At the GGA-PBEsol level, delta′-dititanium nitride shows a formation energy from the elements of -1.48 eV per atom. Experiment gives Ti2N (P42/mnm) a formation enthalpy of -397.4 kJ/mol (handbook value quoted as experimental).
At the PET-OMat-S (machine-learned potential) level, CdSnGe2N4 (Cm) shows a formation energy from the elements of 0.15 eV per atom.
According to rVV10, ordered W0.5Mo0.5O3 (P21/m) has a formation energy from the elements of -2.17 eV per atom.
At the PET-OMat-S (machine-learned potential) level, Hf5SiN8 (F-43m) shows a formation energy from the elements of -1.51 eV per atom.
According to MS2, boron nitride (P-6m2) has a formation energy from the elements of 1.40 eV per atom. Experimentally, BN (phase not stated) has a formation enthalpy of -60.1 kcal/mol, or -1.3 eV/atom (298 K, mean of calorimetric and equilibrium measurements).
According to SevenNet-0 (machine-learned potential), TaV3N4 (Pmm2) has a formation energy from the elements of -0.99 eV per atom.
According to rev-vdW-DF2, PdZrTe4 (P2/m) has a formation energy from the elements of -0.50 eV per atom.
At the GGA-PBE level, B3AlP3Sb (Amm2) shows a formation energy from the elements of 0.16 eV per atom.
According to PET-OMat-S (machine-learned potential), SnGe8Si (Cm) has a formation energy from the elements of 0.03 eV per atom.
According to MS2, Sn2CdPb3Se6 (Cmmm) (remark: doubtful: it includes the strain energy of another functional's geometry) has a formation energy from the elements of -0.47 eV per atom.
According to r2SCAN meta-GGA, AlInO3 (R32) has a formation energy from the elements of -2.52 eV per atom.
At the PBE+U level, MnCo6O8 (R-3m) shows a formation energy from the elements of -1.41 eV per atom.
At the revTPSS level, VMoTi2Si4 (Pmmm) shows a formation energy from the elements of -0.50 eV per atom.
At the r2SCAN+rVV10 level, ZnSnSe2 (P-6m2) shows a formation energy from the elements of -0.44 eV per atom.
At the PET-MAD-S 1.6 (machine-learned potential) level, ordered Cs0.5Na1.5Se3 (Cm) shows a formation energy from the elements of -0.83 eV per atom.
At the SevenNet-0 (machine-learned potential) level, Nb4Co7Ge6 (Im-3m) shows a formation energy from the elements of -0.40 eV per atom.
According to GGA-PBE, MnYGe (Pnma) has a formation energy from the elements of -0.54 eV per atom.
According to rSCAN, ordered AuGa1.75Al0.25 (Amm2) (remark: doubtful: it includes the strain energy of another functional's geometry) has a formation energy from the elements of -0.26 eV per atom.
According to LAK, SiP (C2/m) (remark: doubtful: it includes the strain energy of another functional's geometry) has a formation energy from the elements of -0.15 eV per atom. Experimentally, SiP (Cmc21) has a formation enthalpy of -62 kJ/mol (298 K, relative to white phosphorus).
According to GGA-PBEsol, sodium lanthanum titanate (I-42m) has a formation energy from the elements of -3.10 eV per atom.
According to SCAN, β-Sb2Te3 (C2/m) (remark: doubtful: it includes the strain energy of another functional's geometry) has a formation energy from the elements of -0.03 eV per atom. In experiments on Sb2Te3 (rhombohedral, R-3m), the formation enthalpy is -56.5 kJ/mol (298 K).
At the r2SCAN meta-GGA level, ordered Ga0.5Al0.5P (P-4m2) shows a formation energy from the elements of -0.63 eV per atom.
At the PBE+U level, NiMnLi2O3 (P212121) shows a formation energy from the elements of -1.74 eV per atom.
At the DFT-LDA level, MnFe3 (P4/mmm) shows a formation energy from the elements of 0.05 eV per atom.